LiIrBi in P4/nmm, #129 by r2SCAN+rVV10 => mean atomic volume 18.9 Å^3/atom
Pt2Be in I4/mmm, #139 by PBE => mean atomic volume 12.9 Å^3/atom
anhydrous calcium sulfate in I-42m, #121 by r2SCAN => mean atomic volume 12.5 Å^3/atom; vs experiment: CaSO4 (Cmcm): volume 12.73 Å³/atom (diffraction)
Ra2BaTiO5 in P4mm, #99 by r2SCAN => mean atomic volume 17.5 Å^3/atom
tetragonal sodium tetrathioantimonate in P-42_1c, #114 by r2SCAN+rVV10 => mean atomic volume 22.7 Å^3/atom; vs experiment: volume 23.39 Å³/atom (diffraction)
LaRu2BeGa2 in P4/mmm, #123 by r2SCAN => mean atomic volume 17.2 Å^3/atom
Nb2MoO6(SeO3)2 in C2 by HSE06+D3 => mean atomic volume 14.3 Å^3/atom
PtBeSi in Pnma, #62 by r2SCAN => mean atomic volume 13.2 Å^3/atom